Within WC, wurtzite MgSe (space group P6₃mc, hexagonal) (-1.5% uniaxial strain along [11-20]) is found to have an average volume per atom of 26.6 A^3/atom. Within PBEsol, AgGe₄La₂Ni (space group Amm2, orthorhombic) is found to have an average volume per atom of 20.1 A^3/atom. When AsKSn (P63mc) is measured, the volume is 31.21 Å³/atom (diffraction). Within PBEsol, AsKSn (space group P6₃mc, hexagonal) is found to have an average volume per atom of 31.0 A^3/atom. Co₃Fe₅Mn₂ (space group P2/m, monoclinic) was studied in PBEsol (remark: doubtful), where its average volume per atom equals 10.3 A^3/atom. AgO₈S₂Y (space group C2/m, monoclinic) was studied in MACE-MPA-0 (machine-learned potential) (remark: doubtful: it relaxed to a cell whose proportions differ from the given one's by over 8%), where its average volume per atom equals 17.1 A^3/atom. AuCuTa₆ (space group P4/mmm, tetragonal) was studied in PET-OMAD-S (machine-learned potential), where its average volume per atom equals 16.8 A^3/atom. W2AlInO8 (space group Cm) was studied in r2SCAN, where its average volume per atom equals 10.9 A^3/atom. Within r2SCAN, Mg2Pd5Ag3Au2 (space group Cm) (at 2.5 GPa) is found to have an average volume per atom of 15.8 A^3/atom. CaRh₃Si₂ (space group P6/mmm, hexagonal) was studied in LDA, where its average volume per atom equals 15.5 A^3/atom. Measurements on unstrained SZr (P4/nmm) find a volume of 19.88 Å³/atom (diffraction). Within vdW-DF3-opt2, SZr (space group P4/nmm, tetragonal) (+3% biaxial strain in the (110) plane) is found to have an average volume per atom of 18.6 A^3/atom. Within PBEsol, Ba₂HfOS₃ (space group Immm, orthorhombic) (-1% biaxial strain in the (001) plane) is found to have an average volume per atom of 23.2 A^3/atom. When O3SiZn (C2/c) is measured, the volume is 11.05 Å³/atom (diffraction). Within HSE06, O₃SiZn (space group R3c, rhombohedral) is found to have an average volume per atom of 8.4 A^3/atom. Within PBEsol, LaYbSe2S (space group Cmc21) (+0.75% uniaxial strain along [010]) is found to have an average volume per atom of 25.0 A^3/atom. Within r2SCAN, Al₃As₄Ga₄N₃ (space group Imm2, orthorhombic) (+3% biaxial strain in the (010) plane) is found to have an average volume per atom of 17.7 A^3/atom. Within PBEsol, Se₃SrZr (space group Pnma, orthorhombic) (-0.5% uniaxial strain along [001]) is found to have an average volume per atom of 24.9 A^3/atom. Cr₃Te₄ (space group R3̄, rhombohedral) was studied in PBEsol, where its average volume per atom equals 21.8 A^3/atom. AsB₇N₃P₃ (space group Imm2, orthorhombic) (at 12 GPa) was studied in PBEsol, where its average volume per atom equals 8.8 A^3/atom. Within PBEsol, Co6Sn5Al (space group Cmmm) (+1.2% biaxial strain in the (010) plane) is found to have an average volume per atom of 14.4 A^3/atom. Within Stillinger-Weber (force field), Hg₃S₄Zn (space group P4̄3m, cubic) (P-43m order) is found to have an average volume per atom of 23.8 A^3/atom. Within r2SCAN, Ge₄PbS₃Te₂ (space group I4mm, tetragonal) is found to have an average volume per atom of 25.2 A^3/atom. CaGa₃Li (space group I4̄m2, tetragonal) (-4.5% uniaxial strain along [100]) was studied in LDA, where its average volume per atom equals 17.9 A^3/atom. In experiments on CClN (Pmmn) at ambient pressure, the volume is 21.63 Å³/atom (diffraction). CClN (space group I4mm) (at 4.5 GPa) was studied in SevenNet-0+D3(BJ) (machine-learned potential), where its average volume per atom equals 16.2 A^3/atom. Al₃NbRu₄ (space group Cmmm, orthorhombic) (-1.6% biaxial strain in the (100) plane) was studied in HISS, where its average volume per atom equals 13.3 A^3/atom. Within PBEsol, CrMg₃O₆ (space group R3, rhombohedral) is found to have an average volume per atom of 9.9 A^3/atom. In the lab, SnTa3 (Pm-3n) at ambient pressure shows a volume of 18.36 Å³/atom (diffraction). A15 SnTa₃ (at 8 GPa) was studied in r2SCAN, where its average volume per atom equals 17.9 A^3/atom. Within HSE06+D3, FH₆NSi (space group R3m, rhombohedral) (remark: doubtful: two programs disagree under rev-vdW-DF2) is found to have an average volume per atom of 10.2 A^3/atom. Within r2SCAN, Co₂Ni₉Pt (space group P4/mmm, tetragonal) (at 4 GPa) is found to have an average volume per atom of 10.9 A^3/atom. Within r²SCAN+D3(BJ), Pt₂S₃Se₃Ti (space group P3m1, trigonal) is found to have an average volume per atom of 20.5 A^3/atom. In the lab, unstrained Hf3N4 (I-43d) shows a volume of 10.75 Å³/atom (diffraction). Within HSE06, cubic Hf₃N₄ (space group I4̄3d, cubic) (+1.2% uniaxial strain along [111]) is found to have an average volume per atom of 10.8 A^3/atom. AlAs₂In₂P (space group Pm, monoclinic) (+1% uniaxial strain along [001]) was studied in MACE-MPA-0 (machine-learned potential), where its average volume per atom equals 26.5 A^3/atom. C2H3AgClN (space group P21/m) (at 3 GPa) was studied in rev-vdW-DF2, where its average volume per atom equals 11.6 A^3/atom. BaBiCl₅ILi (space group P1, triclinic) was studied in r2SCAN, where its average volume per atom equals 31.6 A^3/atom.